Simulation summary

1. KBaSb (space group #216): PET-MAD-S 1.6 (machine-learned potential) polycrystalline P-wave velocity 3.126 km/s, polycrystalline transverse sound velocity 1.770 km/s, elastic Debye temperature θD 162.9 K
2. cubic pyrochlore Ca2Ta2O7, point defect Pt(Ta), 1 out of 8: v2-sregTM total spin magnetic moment of the cell 1.004 μB, largest local magnetic moment (spin contribution) 0.146 μB
3. MgRhNiIn (110) surface (space group #216), film thickness 6.6 Å: GGA-PBEsol theoretical bandgap 0.00 eV
4. TiV2C2, (11-20) film, about 7 Å thick (on the ordered crystal's own axes), with Cr for the outermost Ti: DFT-LDA net spin moment 0.13 Bohr magnetons per atom
5. ordered Cd0.25Hg0.75Te (space group #160), neutral point defect Cd(Hg) (site 3 of 3), 32-site supercell: HSE theoretical largest spacing between adjacent energy levels near the Fermi level 0.289 eV, theoretical HOMO-LUMO energy gap ΔEHL 0.289 eV
6. beta-TaNO (space group #14), point defect Te(Ta), doped with 12.5% tellurium: r²SCAN lattice constant a 5.004 Å, b-axis length 5.057 Å, lattice parameter c 5.212 Å, doped-site bond distance d_avg, averaged over the 7 nearest neighbours 2.137 Å, relative variation of the volume per atom 1.680 %
7. Co2B (space group #140): r²SCAN N(E) within ~0.4 eV of EF 0.648 states/eV per atom, spin polarization P close to the Fermi level -60.30 %, largest local magnetic moment (spin contribution) 1.450 μB [experiment: ordered moment 0.76 μB (tetragonal I4/mcm, for Co, magnetization)]
8. K3MgZn2As3O12 (space group #5): MACE-MPA-0 (machine-learned potential) polycrystalline transverse sound velocity 2.349 km/s, elastic Debye temperature θD 298.9 K
9. CoNi2Sn4 (110) surface (space group #12), film thickness 11.3 Å: GGA-PBEsol E_surf 1.34 J m⁻²
10. La3Pt2CuIn3 (space group #157), point defect Gd(La), 1 out of 9: r²SCAN N(E) within ~0.4 eV of EF 0.513 states/eV per atom, spin polarization P close to the Fermi level -0.81 %, total spin magnetic moment of the cell 7.177 μB, largest local magnetic moment (spin contribution) 7.130 μB
11. Ti2Rh (001) surface (space group #63), film thickness 6.5 Å: r²SCAN E_surf 2.09 J m⁻²
12. MnP-type FeAs (001) surface, film thickness 5.9 Å: PBEsol+SOC (remark: not the ground state) N(E) within ~0.2 eV of EF 1.092 states/eV per atom, largest local magnetic moment (spin contribution) 1.918 μB, max. abs. orbital moment on a single atom 0.093 μB
13. OsBiSe (010) surface (space group #14), film thickness 16.0 Å: WC ionization potential 4.52 eV
14. Y3GeTe2 (100) surface (space group #71), film thickness 6.3 Å: HSE (remark: doubtful: it includes the strain energy of another functional's geometry) E_surf 1.13 J m⁻²
15. ordered In0.5Al0.5As0.25Sb0.75 (010) surface (space group #1), film thickness 8.8 Å: HSE12s (remark: doubtful: it includes the strain energy of another functional's geometry) E_surf 0.51 J m⁻²
16. GeSi5 (space group #187), neutral point defect Va(Si) (site 5 of 5), silicon-rich, 48 atoms/cell: MACE-MPA-0 (machine-learned potential) (remark: doubtful: the cell, or its vacuum, may be too small for this result) energy of formation 2.87 eV
17. FeRhCo2N (space group #10), point defect C(N), 1 out of 6: HSE N(E) within ~0.4 eV of EF 0.240 states/eV per atom, spin polarization P close to the Fermi level -61.84 %, total spin magnetic moment of the cell 47.86 μB, largest local magnetic moment (spin contribution) 3.272 μB
18. MnRuFeAl (space group #160), neutral point defect Mn(Al), 32-atom supercell, elemental reference states: GGA-PBEsol energy of formation 1.94 eV
19. Mn2Rh3Ge (space group Cmmm): r²SCAN theoretical bandgap 0.00 eV
20. Sc4PdGa3 (110) surface (space group #123), film thickness 7.0 Å: HSE (remark: doubtful: the k-mesh, or the interpolation on it, may be too coarse) vacuum work function 3.89 eV
21. Mg3Y3IrCuZn (space group #143), neutral point defect Ir(Mg), 27-atom supercell, elemental reference states: MS-B86bl (remark: doubtful: it includes the strain energy of another functional's geometry) energy of formation -0.19 eV
22. Hf4Zr2C5 (space group R-3m), Nb substituting for Hf (site 1 of 2), 1 in 12: GGA-PBEsol energy of substitution 0.19 eV
23. CaPt7Sb2P2 (space group #139), neutral point defect Sb(Pt) (6-fold site), 24-site supercell: GGA-PBEsol (remark: doubtful: the average over energy may be far from the value at the Fermi level itself, and can even change the other way) N(E) within ~0.4 eV of EF 0.360 states/eV per atom
24. In5As2Sb3 (space group C2/m), neutral O interstitial, 30-atom cell: OFR2 N(E) within ~0.4 eV of EF 0.441 states/eV per atom
25. Ti2NbGe (space group #11): PET-MAD-S 1.6 (machine-learned potential) mean atomic volume 16.3 Å³ per atom
26. KNaEuNbO5 (space group #129): r²SCAN largest local magnetic moment (spin contribution) 5.898 μB
27. CaYAuSn (space group #216): r²SCAN N(E) within ~0.2 eV of EF 0.346 states/eV per atom, Fermi velocity averaged over the Fermi surface 5.002 10⁵ m/s
28. YGa (space group #63): GGA-PBEsol lattice constant a 4.278 Å, b-axis length 10.78 Å, lattice parameter c 4.015 Å, calculated density 5.687 g cm⁻³, mean nearest-neighbor separation 2.800 Å [experiment: a = 4.302, b = 10.86, c = 4.073 Å (on the paper's own axes)]
29. VMoNbS6 (space group Cm): DFT-LDA N(E) within ~0.2 eV of EF 0.432 states/eV per atom
30. BaO6Br2 (010) surface (space group #15), film thickness 8.1 Å: r²SCAN theoretical bandgap 4.70 eV
31. Mg2Ge3O8 (space group C2/m): HSE electron effective mass 0.34 m0
32. YSc2Pd4Zn (space group #166): r²SCAN theoretical bandgap 0.00 eV